Simulation summary

| Crystal | Space group | Case | Functional | Remark | Result | measured |
|---|---|---|---|---|---|---|
| TiHf2C3 | Immm | - | DFT-PBEsol | - | DOS within ~0.4 eV of EF 0.158 states/eV per atom | - |
| SnZnN2 | R3m | (11-20) surface, slab thickness = 6.8 Å | DFT-PBE | - | calculated band gap 0.27 eV | - |
| GaS | R-3m | atomically thin sheet, layer count 2 | r2SCAN+D3(BJ) | - | electron affinity (EA) 3.57 eV | - |
| ordered Ga0.5Al0.5P | Pm | - | DFT-PBEsol | - | lattice parameter along the a axis 7.720 Å; unit-cell parameter b 3.860 Å; unit cell dimension c 10.89 Å; β angle of the conventional unit cell 90.00 degrees | - |
| γ-CuBr | F-43m | (110) surface, slab thickness = 12.1 Å | DFT-PBE | - | electron affinity (EA) 4.04 eV | - |
| hexagonal NbSi2 | - | (0001) surface, slab thickness = 6.6 Å | DFT-r2SCAN | - | work function φ 4.08 eV | NbSi2 (P6222): work function 4.19 eV (298 K) |
| Ca2PI | R-3m | (11-20) surface, slab thickness = 8.6 Å | DFT-PBE | - | E_surf 0.67 J/m2 | - |
| AlB2-type TiB2 | P6/mmm | neutral B vacancy, 24-atom cell, B-rich | DFT-PBE | doubtful: it includes the strain energy of another functional's geometry | E_form 3.62 eV | - |
| AlB3SbAs3 | R3m | - | DFT-r2SCAN | doubtful: it includes the strain energy of another functional's geometry | E_form 0.12 eV atom⁻¹ | - |
| CrBr3 | R-3 | atomically thin sheet, layer count 3 | DFT (LDA) | - | magnetization M 0.75 μ_B/atom | - |
| chalcopyrite AlCuS2 | I-42d | (110) surface, slab thickness = 7.4 Å | DFT-r2SCAN | - | average distance from each atom to its closest neighbor 2.214 Å; z_max − z_min of the slab's atomic positions 6.304 Å; shortest interatomic distance 2.150 Å | - |
| Ru2ThB2 | Fddd | (001) surface, slab thickness = 5.0 Å | DFT-r2SCAN | - | E_surf 2.22 J/m2 | - |
| Al5Ni | C2/m | - | MEAM (force field) | - | volume per atom 14.9 A^3/atom | - |
| YFeAsS | P4/nmm | (100) surface, slab thickness = 8.9 Å | DFT-PBEsol | - | DOS within ~0.2 eV of EF 0.528 states/eV per atom; degree of spin polarisation around EF -36.44 %; maximum site-projected spin moment 2.012 μB | - |
| Pb3C2Ge | P3m1 | neutral missing germanium atom (v_Ge), pure-element reservoirs, 24-atom supercell | DFT-PBE | - | E_form -1.42 eV | - |
| Al2GaN3 | Cm | neutral missing nitrogen atom (v_N) (site 3 of 6), 24-atom host supercell | DFT-r2SCAN | - | calculated maximum gap around the Fermi energy 2.269 eV; calculated highest occupied to lowest unoccupied eigenvalue gap 0.000 eV | Al2GaN3 (alloy, P63mc): band gap 4.87 eV (film, optical transmittance and reflectance) |
| ordered Sc0.5In0.5N | P3m1 | - | DFT-PBE | - | electron effective mass 0.21 m_0 | - |
| LaCoNi4 | Cmmm | - | DFT-PBEsol | - | ρ 8.729 g/cc; average distance from each atom to its closest neighbor 2.479 Å; lattice parameter along the a axis 4.988 Å; unit-cell parameter b 8.420 Å; unit cell dimension c 3.919 Å; average bond length from Ni to its 6 closest atoms 2.431 Å | - |
| AlCuNiMo | Pmmm | gallium at the aluminum position (Ga_Al), 12.5% Ga-doped | DFT-PBE | - | DOS within ~0.4 eV of EF 0.960 states/eV per atom | - |
| TaGeSi | P3212 | vanadium at the tantalum position, 1/9 substitution | LAK | doubtful: it includes the strain energy of another functional's geometry | ΔE_sub 0.22 eV | - |
| TeO2 | P43212 | - | DFT-PBEsol | - | calculated band gap 2.91 eV | optical gap 3.75 eV (α) |
| NiCoSi4 | R-3m | (11-20) surface, slab thickness = 7.6 Å | revPBE | doubtful: it includes the strain energy of another functional's geometry | E_surf 1.40 J/m2 | - |
| W | - | thin film exposing the (001) face, around 14 Å in thickness | DFT-PBE | - | work function φ 4.14 eV | - |
| ordered Ge0.5Si0.5O2 | P21/c | (001) surface, slab thickness = 9.4 Å | DFT-PBE | - | VBM depth below vacuum 7.13 eV | - |
| HfTiS4 | - | neutral Hf-on-Ti antisite in a sheet, 36-atom cell | DFT-PBE | - | vertical distance between the top and bottom atoms 2.975 Å; mean outward relaxation of the nearest neighbours around the defect 0.087 Å; maximum host-atom displacement 0.090 Å | - |
| ordered Zr0.5Ti0.5Si | Pmc21 | (010) surface, slab thickness = 15.4 Å | DFT-PBEsol | - | work function φ 3.80 eV | - |
| ordered Hf1.5Ti0.5NbN3 | C2/m | - | DFT-r2SCAN | - | calculated band gap 0.00 eV | - |
| SrCuP | P63/mmc | neutral Cu interstitial, 24-atom cell | DFT-PBE | - | DOS within ~0.4 eV of EF 0.228 states/eV per atom | - |
| ScSbSe2Te | R3m | atomically thin sheet, 1-layer | vdW-DF-cx | doubtful | electron affinity (EA) 3.83 eV | - |
| TaN | P63/mmc | carbon at the nitrogen position (C_N), 1/18 substitution | SevenNet-l3i5 (machine-learned potential) | - | ΔE_sub 1.01 eV | - |
| GeSi8C3 | P3m1 | neutral Ge-on-Si antisite (site 5 of 8), 36-atom cell, from the pure elements | PBE+D3 | doubtful: it includes the strain energy of another functional's geometry | E_form 0.45 eV | - |
| HfSnS2Se2 | Pm | - | PET-OMat-S+D3(BJ) (machine-learned potential) | - | isotropic shear modulus μ (Hill approximation) 17.72 GPa; VRH-averaged elastic modulus E 45.08 GPa; Poisson's ratio (Hill) 0.272 | - |